First-principles data

r2SCAN run on Sc5N4 in R-3m, No. 166 finished: ρ(300 K) for 8 nm × 8 nm wire (r2SCAN, SOC-corrected where applicable) = 51.9 μΩ·cm, Drude relaxation time at room temperature (r2SCAN, with any spin-orbit correction) = 21.7 fs, phonon-limited resistivity at 77 K from the Ziman formula (r2SCAN, including any spin-orbit correction) = 1.64 μΩ·cm, r2SCAN plasma energy including any spin-orbit correction = 2.47 eV, relative temperature coefficient of the electron-phonon resistivity, d(ln ρ)/dT, at room temperature = 0.480 % per K, resistivity anisotropy ρ_max/ρ_min (r2SCAN, with any spin-orbit correction) = 5.38
B3LYP run on Al3Li5B2Te10 in I-4, No. 82 finished: E_form = -0.71 eV/atom
r2SCAN run on CaGe2 in P-3m1, No. 164 finished: net magnetization = 0.00 μ_B/atom
r²SCAN+rVV10 run on alpha-SnS in Pnma, temperature: 300 finished: c-axis phonon thermal conductivity κph at room temperature (Boltzmann transport equation, r²SCAN meta-GGA) = 1.79 W/(m·K); vs expt.: thermal conductivity = 1.23 W/(m K) (polycrystal, 295 K, less the electrons' part, laser flash)
r2SCAN run on scheelite LuLiF4 finished: E_form = -4.01 eV/atom
HSE06 run on VSe in P6_3/mmc, No. 194 finished: HSE06 maximum zone-center phonon frequency without the non-analytical term correction = 260 cm-1, maximum IR mode intensity calculated with HSE06 = 122 km/mol per formula unit, total IR intensity per unit volume (HSE06) = 6.02 km/mol per Å³, HSE06-calculated ratio of the strongest infrared line's strength to the summed strength of all lines = 54 %
r²SCAN+rVV10 run on In3Ta2O6 in P63/mcm finished: bulk modulus B = 86 GPa
r2SCAN run on AlTi3O in Pm-3m, No. 221 finished: E_form = -1.30 eV/atom
PBEsol, with the gap widened to HSE06's run on ZnBe3Te4 in I-42m, carriers: holes finished: electronic part of the relative permittivity after widening the bandgap to that of HSE06 = 7.0, ε_static (Eg widened to the HSE06 value) = 8.6
r2SCAN run on CsAuGe2Cl6 in Pa-3 finished: net magnetization = 0.00 μ_B/atom
r2SCAN run on ScTaMn3Co in P213 finished: net magnetization = 1.34 μ_B/atom
r2SCAN run on BeOsGe in P3_112, No. 151 finished: theoretical density = 12.35 g/cc, energy relative to the most stable decomposition products = 29 meV/atom, energy of cohesion = 5.44 eV/atom
PBEsol+U run on NbZrMnK5O5F6 in P-42_1m, No. 113 finished: ε(0) = 28.9
r2SCAN run on Mg3Na2Te4 in Pm, No. 6 finished: E_form = -1.05 eV/atom
HSE06 run on TlScSe2 in R-3m finished: theoretical band gap = 1.07 eV
HSE06+D3 run on InZnKSbAs in Pnma, No. 62 finished: E_form = -0.40 eV/atom
r2SCAN run on Mn2HgS3 in P3m1, No. 156, temperature: 300 (remark: without scattering by spins) finished: r2SCAN Boltzmann-transport lattice thermal conductivity κl along the best-conducting direction at room temperature = 2.39 W/(m·K), isotropic average of the lattice thermal conductivity tensor at room temperature without isotopic disorder (phonon Boltzmann equation, r2SCAN meta-GGA) = 1.72 W/(m·K), κL along a at room temperature (BTE, r2SCAN) = 2.39 W/(m·K), κph(300 K) parallel to b from the Peierls–Boltzmann equation at the r²SCAN level = 2.39 W/(m·K), c-axis phonon thermal conductivity κph at room temperature (Boltzmann transport equation, r²SCAN meta-GGA) = 0.37 W/(m·K)
r²SCAN+rVV10 run on SnInI3 in R3c, No. 161 finished: net magnetization = 0.00 μ_B/atom
r²SCAN+U run on Cu2Pb8O9 in P1, No. 1 finished: theoretical density = 8.08 g/cc, energy relative to the most stable decomposition products = 80 meV/atom
r²SCAN+rVV10 run on BiSr4SbTe(0 1 0) in I2_12_12_1, No. 24 finished: surface energy σ = 0.63 J m-2
HSE06 run on IrRh2 in Pnma, No. 62 finished: net magnetization = 0.00 μ_B/atom
r²SCAN+rVV10 run on YBe2B2O7H in C2, No. 5 finished: volume per atom = 9.9 Å3/atom
r²SCAN+U run on Mn2CoNiO6 in R3, No. 146 finished: E_form = -1.67 eV/atom
r2SCAN run on Sc2SbS in Pnma, No. 62 finished: shear modulus = 52 GPa, elastic modulus = 130 GPa
r2SCAN run on Hf3Ge(1 1 0) in P4_2/n, No. 86 finished: work function = 3.51 eV
r2SCAN run on Pt3Ni3CoFe2(1 3 1) in C2, No. 5 finished: surface energy σ = 1.92 J m-2
Boltzmann equation in the hybrid HSE06 run on WO3 in P6cc, No. 184, temperature: 300 finished: average lattice thermal conductivity at room temperature from the Boltzmann transport equation (HSE06) = 6.16 W/(m·K), HSE06 Boltzmann-transport lattice thermal conductivity κl along the poorest-conducting direction at room temperature = 3.42 W/(m·K), highest-to-lowest directional ratio of lattice thermal conductivity κl at room temperature obtained by solving the BTE with HSE06 = 3.41, average phonon linewidth-to-frequency ratio at room temperature from the Boltzmann transport equation with HSE06 = 1.79 %, relative weight of the Wigner coherence term in κ_lat at room temperature (BTE with the HSE06 hybrid functional) = 11.19 %
r²SCAN+rVV10 run on Rb2Hg6S7 in P42nm finished: volume per atom = 26.5 Å3/atom
Boltzmann equation in PET-MAD, on a structure that the potential relaxed and DFT didn't run on CaHf4TiCo4PtSb6 in P3m1, temperature: 300 finished: coherence fraction κC/κL at room temperature (MLIP, BTE) = 2.44 %, four-phonon scattering fraction for heat-carrying phonons at room temperature (BTE, MLIP) = 3.2 %, phonon mean free path at 50% cumulative lattice thermal conductivity at room temperature (BTE, machine-learning potential) = 44.2 nm, aa component of the lattice thermal conductivity tensor at room temperature (phonon Boltzmann equation, ML interatomic potential) = 6.63 W/(m·K), bb component of the lattice thermal conductivity tensor at room temperature (BTE with MLIP force constants) = 6.63 W/(m·K), lattice thermal conductivity along the c axis at room temperature (BTE, MLIP) = 2.40 W/(m·K)
r2SCAN run on WHg2O4(3 1 1) in P2_1/c, No. 14 finished: surface energy σ = 0.48 J m-2
r²SCAN+U run on W3Si2O13 in P-1, No. 2 finished: volume per atom = 14.4 Å3/atom
r2SCAN run on Sc5B4N3 in P-3m1, No. 164 finished: bulk modulus B = 203 GPa